First-principles data

At the PET-OMAD-S (machine-learned potential) level, ScHfIr2 [I4/mmm] shows a G_Hill of 70.36 GPa, an E_VRH of 187.6 GPa, a C11 of 270.0 GPa, a C12 of 113.2 GPa, a C13 of 166.8 GPa and a C33 of 258.3 GPa.
According to HSE06, Co substituting for Al in Hf5Al2N3 [R-3m] (1 in 8) has a total magnetization of the cell of 2.743 μ_B and a largest local magnetic moment (spin contribution) of 2.443 μ_B.
According to MACE-MPA-0 (machine-learned potential), TiTaNi2Si4 [Pmm2] has a compression modulus of 165 GPa.
At the DSH level, ordered Cd0.75Zn0.25S [R3m] shows a calculated widest DOS gap near the Fermi level E_F of 2.735 eV and a calculated electronic gap between occupied and empty levels of 2.735 eV.
According to BEEF-vdW, a neutral B-on-Cl antisite defect (B_Cl) (4-fold site) in Sc4BBrCl4 [C2/m] (30 atoms per supercell) has a N(E) within ~0.4 eV of E_F of 0.333 states/eV per atom.
According to r2SCAN, an O dopant on a C site (O_C) in Si5C [P2/m] (substituted fraction x = 1/4) has a N(E) within ~0.4 eV of E_F of 0.065 states/eV per atom.
According to PBEsol, the (100) face of SrLaCo [Cmcm] (7.8 Å thick film) has an average nearest-neighbor distance ⟨d_NN⟩ of 2.747 Å, a film thickness (nucleus to nucleus) of 7.390 Å and a shortest interatomic distance of 2.129 Å.
At the PBEsol level, IrCoGe2 [P4/mmm] shows a polycrystalline P-wave velocity of 4.504 km s⁻¹, an aggregate shear-wave velocity V_S of 1.823 km s⁻¹ and a Debye temperature (elastic) of 260.2 K.
At the HSE06 level, a Co dopant on a Ni site (Co_Ni) (site 3 of 3) in Ba6Ni5O15 [R32] (substituted fraction x = 1/5) shows a calculated electronic gap between occupied and empty levels of 1.625 eV, a total magnetization of the cell of 3 μ_B and a largest local magnetic moment (spin contribution) of 1.906 μ_B.
At the HSE06 level, Ca substituting for La in NaLaFeWO6 [P21] (1 in 4) shows a ΔE_sub of 1.9 eV.
At the AM05 level, the (010) face of Au3InSbBi [P21/m] (6.1 Å thick film) (remark: doubtful) shows a N(E) within ~0.2 eV of E_F of 0.341 states/eV per atom.
According to BEEF-vdW, an ultrathin sheet of NbSn3S8 [C2/m] (1-layer slab) (remark: doubtful: it includes the strain energy of another functional's geometry) has a formation energy per atom of -0.5 eV atom⁻¹.
At the HSE06 level, the (100) face of strontium molybdate (SrMoO4) [Cmcm] (3.8 Å thick film) shows an average nearest-neighbor distance ⟨d_NN⟩ of 1.875 Å, a film thickness (nucleus to nucleus) of 2.671 Å and a shortest interatomic distance of 1.734 Å.
At the PBEsol level, Pd2ZrSi2 [I4/mmm] shows a compression modulus of 176 GPa.
According to r2SCAN, the (010) surface of ScHfGe4 [Amm2] (11.4 Å film) has a work function Φ of 4.4 eV.
At the PBEsol level, a neutral C vacancy (V_C) in ordered Zr2CSi0.5Sn0.5 [P-6m2] (32-atom supercell, referenced to the pure elements) shows an energy of formation of 3.1 eV.
At the HSE06 level, the (110) face of PdAg8 [I4/mmm] (12.1 Å thick film) (remark: doubtful: it includes the strain energy of another functional's geometry) shows a surface energy per unit area of 0.8 J/m².
At the r2SCAN+rVV10 level, a neutral Li interstitial in FePO4 [P-1] (36-atom cell, from the pure elements) (remark: doubtful: it includes the strain energy of another functional's geometry) shows an energy of formation of -2.6 eV.
At the SevenNet-l3i5 (machine-learned potential) level, Al4N2AsP [Cc] shows a volume per atom of 15 Å³/atom.
At the r2SCAN+D4 level, La2ZnO4 [C2/m] shows a mean clamped-ion dielectric constant of 3.928 and a zero-frequency electronic refractive index (directional average) of 1.982.
According to LDA, ordered SnSSe0.5Te0.5 [Pm] has a N(E) within ~0.4 eV of E_F of 0.192 states/eV per atom.
At the mBEEF level, RbCaVI4Cl2 [C2] shows a net magnetic moment μ of 0.2 Bohr magnetons per atom.
According to r2SCAN+rVV10, the (11-20) face of LaRuCo2 [R3m] (6.2 Å thick film) (remark: doubtful: it includes the strain energy of another functional's geometry) has a surface energy per unit area of 1.8 J/m².
According to HSE06, the (010) face of Ba3Ag4Sn2 [C2/m] (7.2 Å thick film) has a N(E) within ~0.2 eV of E_F of 0.490 states/eV per atom.
According to MS0, ordered PbSbO2I0.5Cl0.5 [Amm2] has an average electron effective mass of 0.43 m_e.
In the lab, MgWO4 (P2/c) shows a band gap of 4.95 eV (77 K, excitation threshold of thermally stimulated luminescence). At the HSE06 level, wolframite-type magnesium tungstate [P2/c] shows a calculated widest DOS gap near the Fermi level E_F of 4.883 eV and a calculated electronic gap between occupied and empty levels of 4.883 eV.
At the PBEsol level, a neutral Pd vacancy (V_Pd) (site 3 of 3) in Ba2SrPd4Sn3 [P-4m2] (30 atoms per supercell) shows a mean outward relaxation of the nearest neighbours around the defect of -0.092 Å and a largest displacement of a host atom of 0.340 Å.
According to r2SCAN, MoAlO4 [Cmmm] has a volume per atom of 10 Å³/atom.
According to r2SCAN+D3(BJ), Hf5In3 [P4/mmm] (remark: doubtful: it includes the strain energy of another functional's geometry) has a formation energy per atom of -0.2 eV atom⁻¹.
In experiments on undoped LaAlO3 (R-3c), the band gap is 5.6 eV (single crystal, optical measurement). According to PBE0, Hg substituting for Al in rhombohedral LaAlO3 [R-3c] (1 in 14) (remark: doubtful: the run may have ended in a false, metastable or unconverged electronic or spin state) has a calculated widest DOS gap near the Fermi level E_F of 4.422 eV and a calculated electronic gap between occupied and empty levels of 0.000 eV.
According to HSE06, a Mo dopant on a Ta site (Mo_Ta) (site 1 of 3) in Ta5In [C2/m] (substituted fraction x = 1/20) has a N(E) within ~0.4 eV of E_F of 0.608 states/eV per atom.
At the r2SCAN+D3(BJ)-ATM level, the (11-20) face of ZrCuGa [P-6m2] (6.2 Å thick film) (remark: doubtful: it includes the strain energy of another functional's geometry) shows a surface energy per unit area of 2.2 J/m².